CdZn₂SSe₂ (#156), at 1.5 GPa by DFT (PBEsol) → lowest optical phonon frequency at Γ (imaginary shown as negative) 39.36 cm-1
ZnSiCl6 (P-3) by AM05 (remark: doubtful: it includes the strain energy of another functional's geometry) → ΔEf -1.02 eV/atom
WNbCN (#25), on the lattice of TaNbCN by DFT (PBE) → electronic density of states near the Fermi level (within about 0.2 eV) 0.126 states/eV per atom
CuAu-ordered AlGaN2 (P-4m2), +1% biaxial strain in the (001) plane by DFT (PBEsol) → unit-cell edge length a 3.174 angstrom, cell length c 4.374 angstrom, density 4.701 g/cm3, average nearest-neighbor distance 1.914 angstrom, minimum first-shell coordination distance d_min of Al 1.901 angstrom, longest Al bond length in the first coordination shell 1.901 angstrom
zinc silicon nitride (#160) by PET-OMat-S (machine-learned potential) → bulk modulus B 161 GPa
Ga₂Al₃As₅ (#160), -4.5% biaxial strain in the (10-10) plane by PET-OMat-S (machine-learned potential) → strain energy 43.06 meV/atom, mean in-plane stress σ∥ (positive = tensile) -6.684 GPa
SnGe (#186), -1.6% uniaxial strain along [11-20] by DFT (LDA) (remark: without LO-TO splitting) → highest Γ-point phonon frequency 243 cm-1
fluorite-type cobalt disilicide, -1.2% uniaxial strain along [111] by DFT (LDA) (remark: without LO-TO splitting) → highest Γ-point phonon frequency 358 cm-1
HfSnO4 (Cmmm) by DFT (LDA) (remark: doubtful: it includes the strain energy of another functional's geometry) → ΔE (vs. R3̄m phase) -97.33 meV/atom
yttrium pyrogermanate (#12), on the lattice of Y2Si2O7 by HSE06@PBE → theoretical direct band gap 6.155 eV
NbMoTe4 (P-6m2), +2.4% biaxial strain in the (0001) plane by rev-vdW-DF2 → electronic density of states near the Fermi level (within about 0.2 eV) 0.532 states/eV per atom, mean in-plane stress σ∥ (positive = tensile) 3.109 GPa
Zr₃GeO₈ (#121), -1% uniaxial strain along [110] by rigid-ion Morse (force field) → strain energy 0.676 meV/atom, uniaxial stress (tension positive) -1.974 GPa
Cs₂PbSnI₆ (#83) by DFT (PBEsol) → ΔEf -1.16 eV/atom
alpha-aluminum by PBEsol+D3(BJ) → atomic volume 15.5 Å^3/atom; vs lab value: volume = 16.41 Å³/atom (diffraction)
PbCdTe₂ (#12) by MACE-MPA-0 (machine-learned potential) (remark: without LO-TO splitting) → highest Γ-point phonon frequency 102 cm-1
SnSi₃Ge₄ (#121), +1.2% shear strain between [001] and [110] by DFT (PBEsol) → average nearest-neighbor distance 2.422 angstrom, minimum first-shell coordination distance d_min of Sn 2.599 angstrom, longest Sn bond length in the first coordination shell 2.610 angstrom
GeSi₃ (#156), -0.8% uniaxial strain along [0001] by PBE0@PBE → theoretical energy band gap 1.55 eV
CaPbZr₂O₆ (#121) by DFT (r2SCAN) → atomic volume 13.6 Å^3/atom
Ba₂LaSbO₆ (#148), -2% biaxial strain in the (0001) plane by DFT (r2SCAN) → atomic volume 15.9 Å^3/atom
NbPCl (#187), at 6 GPa by PBE+D3(BJ) → electronic density of states near the Fermi level (within about 0.4 eV) 0.588 states/eV per atom
MgPb₂S₂Se (#44), -4.5% biaxial strain in the (001) plane, other dimensions held by PET-OMat-S (machine-learned potential) → strain energy 41.99 meV/atom, mean in-plane stress σ∥ (positive = tensile) -6.583 GPa
CuSn₅O₆ (#99) by DFT (LDA) (remark: doubtful: it includes the strain energy of another functional's geometry) → ΔEf -1.37 eV/atom
corundum (alumina), at 6 GPa by DFT (PBEsol) → static relative permittivity 9.7; vs lab value: Al2O3 (corundum, R-3c) at ambient pressure: static permittivity = 10 (microwave ceramic)
Nb₄GeC₃ (#215) by DFT (r2SCAN) → electronic density of states near the Fermi level (within about 0.2 eV) 0.417 states/eV per atom, G_VRH 14.42 GPa, isotropic Young's modulus in the Voigt–Reuss–Hill (VRH) scheme 42.06 GPa, elastic constant C11 232.2 GPa, elastic constant C12 134.2 GPa, elastic constant C44 4.26 GPa
InAlPAs (#25), +1% uniaxial strain along [100] by DFT (PBE) → mh* (harmonic average over directions) 0.188 mₑ
VSn₂Se₆ (#164), +2.25% shear strain between [11-20] and [0001] by PBE+D3(BJ) → magnetic moment per atom 0.13 Bohr magnetons per atom
GeSiO₄ (#5), +2% biaxial strain in the (010) plane by MACE-MPA-0 (machine-learned potential) → atomic volume 17.1 Å^3/atom
PdRh₂O₄ (#227) by MACE-MPA-0 (machine-learned potential) → bulk modulus B 165 GPa
GeSi₅N₈ (#166), +2.4% biaxial strain in the (0001) plane by HSE06@PBE → theoretical energy band gap 3.20 eV
rock-salt lithium chloride (#225), +1% biaxial strain in the (111) plane by DFT (r2SCAN) → theoretical energy band gap 7.23 eV; vs lab value: unstrained LiCl (NaCl structure, Fm-3m): band gap = 9.4 eV
Cs₂BaPbCl₆ (#123), at 4 GPa by DFT (PBE) → atomic volume 35.3 Å^3/atom
TlGaSeTe (R3m) by rev-vdW-DF2 → electronic density of states near the Fermi level (within about 0.2 eV) 0.131 states/eV per atom